First-principles data

* tetragonal AgNiZn$_2$ intermetallic in #123: PET-OMat-S (machine-learned potential) (remark: without LO-TO splitting) highest optical phonon frequency at Γ 209 cm^-1
* tetragonal InMg$_5$ intermetallic in #123: PET-OMAD-S (machine-learned potential) (remark: without LO-TO splitting) highest optical phonon frequency at Γ 246 cm^-1
* tetragonal ZnCuY$_2$As$_2$O$_2$ in #115, +2.4% equibiaxial strain in (110): HSE06 hybrid DFT (remark: without LO-TO splitting) highest optical phonon frequency at Γ 544 cm^-1
* Na2InSbI6 in R3: r2SCAN meta-GGA (remark: without LO-TO splitting) highest optical phonon frequency at Γ 145 cm^-1
* cubic manganese silicide Mn$_3$Si in #223: HSE06 hybrid DFT (remark: doubtful; without LO-TO splitting) highest optical phonon frequency at Γ 378 cm^-1
* NiAs-type AlAs in P63/mmc, +1% uniaxial strain along [0001]: DFT-LDA (remark: without LO-TO splitting) highest optical phonon frequency at Γ 379 cm^-1; vs measured: unstrained AlAs (zinc blende, F-43m): highest zone-centre phonon = 363 cm⁻¹ (Raman)
* KBiF6 in P312: HSE06 hybrid DFT (remark: without LO-TO splitting) highest optical phonon frequency at Γ 579 cm^-1
* hexagonal lanthanum indium oxide LaInO$_3$ in #194, at 4 GPa: DFT (PBEsol) (remark: without LO-TO splitting) highest optical phonon frequency at Γ 642 cm^-1
* γ-Mg$_2$SiO$_4$: DFT (PBEsol) (remark: without LO-TO splitting) highest optical phonon frequency at Γ 808 cm^-1; vs measured: highest zone-centre phonon = 837 cm⁻¹ (spinel, powder, micro-Raman)
* monoclinic hafnium zirconium nickel sulfide HfZrNiS$_4$ in #8, -1% equibiaxial strain in (001): r2SCAN meta-GGA (remark: without LO-TO splitting) highest optical phonon frequency at Γ 382 cm^-1
* tetragonal copper gallium iodide CuGaI$_4$ in #82, at 1.5 GPa: r2SCAN meta-GGA (remark: without LO-TO splitting) highest optical phonon frequency at Γ 217 cm^-1
* monoclinic Au$_{10}$InSn intermetallic in #12: DFT (PBEsol) (remark: without LO-TO splitting) highest optical phonon frequency at Γ 150 cm^-1